DFT-r2SCAN gives nickel bismuthide in Cmcm a bulk modulus B0 of 97 GPa.
DFT-r2SCAN predicts that a neutral Si vacancy in SiCH₂ in P3m1 has a ΔM_tot per vacancy of 0.00 μB.
DFT-HSE06 gives K₄O₅W in I4 a calculated VBM–CBM gap of 4.93 eV.
DFT-r2SCAN predicts that BeH₆K₂Si in P3m1 has an E_f of -0.22 eV per atom.
DD-RSH-CAM with spin-orbit coupling predicts that germanium disulfide in I4̄2d has a calculated excess of the smallest direct bandgap over the fundamental bandgap at the DD-RSH-CAM level of 0.09 eV.
DFT-r2SCAN gives calcium orthotellurate in R3 a cell volume per atom of 13.3 A^3/atom.
r²SCAN+rVV10 gives FO₄STl in C2/c a cell volume per atom of 13.9 A^3/atom.
DFT-r2SCAN predicts that CuGaP₄Si₂ in I4̄2m has a cell volume per atom of 18.4 A^3/atom.
r²SCAN+rVV10 predicts that PbMg3Ti4O12 in R-3 has a self-trapped hole level depth of 1.31 eV.
DFT-r2SCAN gives B₄SiTi₃ in P6̄m2 a bulk modulus B0 of 211 GPa.
HSEsol predicts that wurtzite boron nitride has a magnetization M of 0.00 μB/atom.
r²SCAN+rVV10 gives HgZn38PtTe40 in Pm a ρ_calc of 5.87 g cm⁻³, an energy of cohesion of 2.63 eV per atom and a density of states at the Fermi level of 0.089 per eV per atom.
DFT-r2SCAN gives the (101) surface of TiMnCo in Imma a surface energy per unit area of 2.41 J/m^2.
DFT-r2SCAN gives the (001) SiTiZr surface in I4/mmm an electron work function of 3.18 eV.
DFT-HSE06 predicts that AgAlCdTe₃ in Cm has a calculated VBM–CBM gap of 1.33 eV.
r²SCAN+rVV10 predicts that ordered Na₃OI₀.₅Br₀.₅ in Fm3̄m has a cell volume per atom of 19.1 A^3/atom.
DFT-HSE06 predicts that As₂O₈Sr₅ in Pmn2₁ has a magnetization M of 0.00 μB/atom.
r²SCAN+rVV10 predicts that the (0001) C₁₀FSi₁₀ surface in P3̄m1 has an ionization energy (IE) calculated with a semilocal XC functional of 8.28 eV and a semilocal EA of 6.65 eV.
DFT-r2SCAN predicts that the (213̄1) InLa₃O₆ surface in R3̄ has a surface energy per unit area of 0.96 J/m^2.
DFT-r2SCAN gives the (10-1) surface of Mg15BeO16 in Cm a surface energy per unit area of 1.11 J/m^2.
DFT-r2SCAN gives the (001) S₃Sc₅Se₅ surface in P2₁ (remark: on (001), O next to Sc, H to S) a ΔE‡_diss(H₂O*, r²SCAN) of 0.74 eV, a r2SCAN saddle-point energy for H₂O dissociation of -0.51 eV and a final-state energy for H₂O dissociation onto adjacent sites (r2SCAN) of -1.44 eV.
DFT-r2SCAN gives O₂₈Ta₃TcThY₁₁ in P2 a bulk modulus B0 of 158 GPa.
DFT-HSE06 predicts that BiMg3Al5Te9 in P1 has a calculated VBM–CBM gap of 2.34 eV.
r²SCAN+rVV10 predicts that Li₃SbSe₄ in Pna2₁ has a cell volume per atom of 24.7 A^3/atom.
As measured, LiF (Fm-3m) has a cohesive energy of 4.46 eV per atom (with the zero-point energy taken out). As measured, LiF (halite type, Fm-3m) has a density of 2.638 g/cm³ (X-ray density). DFT-r2SCAN predicts that lithium fluoride in P6₃/mmc has a ρ_calc of 2.70 g cm⁻³, an energy relative to the most stable decomposition products of 23 meV atom⁻¹ and an energy of cohesion of 4.38 eV per atom.
DFT-PBEsol gives Hf2Zr2Hg2C3 in P-3m1 a modulus of rigidity of 76 GPa and an E of 196 GPa.
DFT-r2SCAN gives B₅InMo₅ in Cmmm a ρ_calc of 8.45 g cm⁻³, an energy relative to the most stable decomposition products of 27 meV atom⁻¹, an energy of cohesion of 6.04 eV per atom and a density of states at the Fermi level of 0.37 per eV per atom.
DFT-r2SCAN gives Co₂Si₂Zr in I4/mmm a magnetization M of 0.00 μB/atom.
r²SCAN+rVV10 predicts that the (213) BeCu₂SnTe₄ surface in I4̄ (remark: may be polar) has a surface energy per unit area of 0.56 J/m^2.
DFT-r2SCAN gives the (010) N₃ScTi₅ surface in C2/m a surface energy per unit area of 1.95 J/m^2.
DFT-r2SCAN gives B₃Cu₂I₂N₃ in P321 a calculated VBM–CBM gap of 2.39 eV.
Measurements on MgTa2O6 (P42/mnm) find an optical gap of 4.28 eV (at an unstated temperature, from the absorption edge in transmission, on a single crystal). DFT-HSE06 predicts that magnesium tantalate in Pbcn has a calculated VBM–CBM gap of 5.79 eV.